According to DFT-LDA, Ga2S3 (R-3c) has a volume per atom of 18 Å³/atom. As measured, Ga2S3 (Cc) has a volume of 21.34 Å³/atom (294 K, diffraction). According to GLLB-SC, Rb<sub>2</sub>HgO<sub>2</sub> (I4/mmm, #139) (at the lattice parameters of Cs<sub>2</sub>HgO<sub>2</sub>) (remark: doubtful) has a hole eff. mass (directional harmonic avg.) of 3.820 m_0. At the SCAN level, rock-salt PbSe (Fm-3m) shows a volume per atom of 29 Å³/atom. In experiments on it, the volume is 28.67 Å³/atom (298 K, diffraction). According to DFT (PBEsol), rocksalt MgSe (strained +3.6% in shear between [110] and [001]) has a mean nearest-neighbor separation of 2.725 Å, a shortest Se–X distance (X in the first shell) of 2.725 Å and a maximum distance from Se to its first-shell neighbors of 2.725 Å. According to DFT (PBEsol), GaBP<sub>2</sub> (P3m1, #156) has a volume per atom of 16 Å³/atom. According to DFT-LDA, Ti<sub>2</sub>HfCN<sub>2</sub> (I4/mmm, #139) has a density of states N(E) averaged over approximately E<sub>F</sub> ± 0.2 eV of 0.357 states/eV per atom. At the DFT (PBEsol) level, LiGa2Sn (Fm-3m) shows a minimum optical phonon frequency ω<sub>min</sub> at the Γ point (imaginary modes negative) of 94.75 1/cm. At the PET-OMAD-S (machine-learned potential) level, NaSn (P4/mmm, #123) shows a minimum optical phonon frequency ω<sub>min</sub> at the Γ point (imaginary modes negative) of 111.1 1/cm. According to DFT (PBEsol), TaMo<sub>2</sub> (I4/mmm, #139) has a volumetric mass density of 12.88 g/cm3, a mean nearest-neighbor separation of 2.730 Å, a lattice parameter along the a axis of 3.170 Å, a c-axis lattice parameter of 9.569 Å and a mean distance d<sub>avg</sub> of the 8 nearest atoms from the Mo site of 2.741 Å. At the DFT (PBEsol) level, Cu3Au-type Pt<sub>3</sub>Sn shows a lattice parameter along the a axis of 4.006 Å, a volumetric mass density of 18.18 g/cm3, a mean nearest-neighbor separation of 2.833 Å and an average nearest-neighbor distance around Sn (CN = 12) of 2.833 Å. As measured, Pt3Sn (Pm-3m) has a = 3.993 Å (ordered Cu3Au type). At the PBE+D3 level, cubic BaF2 (Fm-3m) shows a volume per atom of 21 Å³/atom. In the lab, BaF2 (Fm-3m) shows a volume of 19.86 Å³/atom (diffraction). According to WC, CuAl (P63/mmc) has a computed energy band gap of 0.0 eV. In experiments on CuAl (body-centered orthorhombic), the band gap is 0 eV (metallic, no gap). According to r2SCAN meta-GGA, NaCl-type BaS (-0.75% (111) biaxial strain) has a lattice parameter along the a axis of 6.405 Å, a volumetric mass density of 4.283 g/cm3, a mean nearest-neighbor separation of 3.202 Å, a shortest S–X distance (X in the first shell) of 3.202 Å, a maximum distance from S to its first-shell neighbors of 3.202 Å and an ε<sub>zz</sub> (z normal to the (111) plane) of 0.672 %. Experimentally, unstrained BaS (Fm-3m) has a density of 4.25 g/cm³ (given as specific gravity). Experimentally, unstrained BaS (rock salt, Fm-3m) has a = 6.39 Å. According to DFT (PBEsol), VO (Pm-3m, #221) has a ν<sub>VRH</sub> of 0.259, a longitudinal wave velocity of the polycrystalline aggregate of 9.357 km s⁻¹, a S-wave velocity of the polycrystalline material of 5.340 km s⁻¹ and a Debye temperature from elastic constants of 828.0 K. Experiment gives VO (Fm-3m) a Debye temperature of 614 K. According to DFT (PBEsol), Ru<sub>2</sub>Rh (P-3m1, #164) has a C13 of 148.4 GPa, a C33 of 664.3 GPa, a C44 of 176.6 GPa, a ħω_p (directional average) of 8.813 eV, an in-plane Drude plasma frequency of 9.607 eV and an intraband plasma frequency ω<sub>p</sub> (E ∥ c) of 6.957 eV. At the HSE06 hybrid DFT level, C1b MgAgAs shows a computed energy band gap of 0.0 eV. According to DFT (PBEsol), TaRe<sub>2</sub> (P-3m1, #164) has a product of resistivity and electron mean free path, averaged over directions of 5.811 10⁻¹⁶ Ω m², a basal-plane ρλ of 5.416 10⁻¹⁶ Ω m², a product of resistivity and electron mean free path along the c direction of 6.804 10⁻¹⁶ Ω m², a ν<sub>VRH</sub> of 0.309, a longitudinal wave velocity of the polycrystalline aggregate of 5.096 km s⁻¹ and a S-wave velocity of the polycrystalline material of 2.679 km s⁻¹. At the DFT (PBEsol) level, Ag<sub>2</sub>InAu (P4/mmm, #123) shows a minimum optical phonon frequency ω<sub>min</sub> at the Γ point (imaginary modes negative) of 74.76 1/cm, a ρ<sub>ph</sub>(300 K) in the ab plane of 5.807 μΩ·cm, a c-axis ρ<sub>e</sub>-ph at room temperature of 6.685 μΩ·cm, a total EPC strength λ of 0.357 and an electronic mean free path at room temperature of 15.72 nm. At the DFT (PBEsol) level, NiRu (R-3m, #166) shows an electrical resistivity at 300 K of 10 μΩ·cm. At the DFT (PBEsol) level, AgCuAl<sub>2</sub> (P3m1, #156) shows a C33 of 199.0 GPa, a C44 of 32.90 GPa, a ħω_p (directional average) of 6.800 eV, an in-plane Drude plasma frequency of 6.908 eV, an intraband plasma frequency ω<sub>p</sub> (E ∥ c) of 6.580 eV and a product of resistivity and electron mean free path, averaged over directions of 11.13 10⁻¹⁶ Ω m². At the DFT-LDA level, zincblende BeTe (at 2 gigapascals) (remark: without LO-TO splitting) shows a highest Γ-point phonon frequency of 507 1/cm. When BeTe (F-43m) is measured, the highest zone-centre phonon is 461 cm⁻¹ (film, Raman scattering). According to AM05, NbMo<sub>3</sub> (Cmmm, #65) has a density of states N(E) averaged over approximately E<sub>F</sub> ± 0.2 eV of 0.497 states/eV per atom and a mean magnitude of the group velocity on the Fermi surface of 7.181 10⁵ m/s. According to DFT (PBE), Ga<sub>2</sub>AlBN<sub>4</sub> (P-42m, #111) (+2.25% (001) biaxial strain) has a computed energy band gap of 2.9 eV. At the mBJ level, ZnSiN<sub>2</sub> (R-3m, #166) (+1.6% equibiaxial strain in (0001), other strain components zero) shows a m<sub>e</sub>* of 0.45 m_0. At the DFT (PBEsol) level, rocksalt LiI shows a ν<sub>VRH</sub> of 0.228, a longitudinal wave velocity of the polycrystalline aggregate of 3.151 km s⁻¹, a S-wave velocity of the polycrystalline material of 1.871 km s⁻¹ and a Debye temperature from elastic constants of 209.1 K. In the lab, LiI (Fm-3m) shows a Poisson's ratio of 0.261 (rock salt, single crystal, 295 K, Hill average of single-crystal constants, ultrasonic pulse), a longitudinal speed of sound of 2.846 km/s (isotropic speed), a transverse speed of sound of 1.609 km/s (NaCl structure, polycrystal, derived from elastic constants and density, VRH average) and a Debye temperature of 176 K (from elastic constants). At the DFT (PBEsol) level, fcc Ir (Fm-3m) (+3.6% uniaxial strain along [001], other dimensions held) shows a density of states N(E) averaged over approximately E<sub>F</sub> ± 0.2 eV of 0.958 states/eV per atom, a mean magnitude of the group velocity on the Fermi surface of 7.627 10⁵ m/s, a ħω_p (directional average) of 10.33 eV, an in-plane Drude plasma frequency of 10.27 eV, an intraband plasma frequency ω<sub>p</sub> (E ∥ c) of 10.46 eV and a product of resistivity and electron mean free path, averaged over directions of 3.774 10⁻¹⁶ Ω m². Measurements on Ir (Fm-3m) find a product of resistivity and mean free path of 3.8 10⁻¹⁶ Ω m² (film, 295 K, by Fuchs' model, Fuchs-Sondheimer fit of resistivity against thickness). According to DFT (PBEsol), RbYS<sub>2</sub> (R-3m, #166) (-1% (0001) biaxial strain) has a bulk modulus of 49 GPa. At the DFT (PBEsol) level, InGaN<sub>2</sub> (P-4m2, #115) shows a bulk modulus of 159 GPa. At the r2SCAN meta-GGA level, α-Ta (+1.5% equibiaxial strain in (001), other strain components zero) shows a density of states N(E) averaged over approximately E<sub>F</sub> ± 0.2 eV of 1.294 states/eV per atom, a mean magnitude of the group velocity on the Fermi surface of 5.963 10⁵ m/s, a ħω_p (directional average) of 8.555 eV, an in-plane Drude plasma frequency of 8.486 eV, an intraband plasma frequency ω<sub>p</sub> (E ∥ c) of 8.690 eV and a product of resistivity and electron mean free path, averaged over directions of 4.476 10⁻¹⁶ Ω m². Measurements on unstrained Ta (Im-3m) find a plasma energy of 6.2 eV. At the DFT (PBE) level, BaAlGe (P-6m2, #187) shows a computed energy band gap of 0.0 eV. As measured, BaAlGe (P-6m2) has a band gap of 0 eV (a metal, no gap). At the DFT (PBEsol) level, B<sub>3</sub>N<sub>2</sub>P (I-4m2, #119) shows a G<sub>H</sub> of 253.5 GPa, a Hill Young's modulus E<sub>H</sub> of 581.7 GPa, a C11 of 613.1 GPa, a C12 of 52.63 GPa and a C13 of 144.4 GPa. According to DFT (PBEsol), IrRhPt2 (P3m1) (on the lattice of IrRhAl2) has an electrical resistivity at 300 K of 21 μΩ·cm.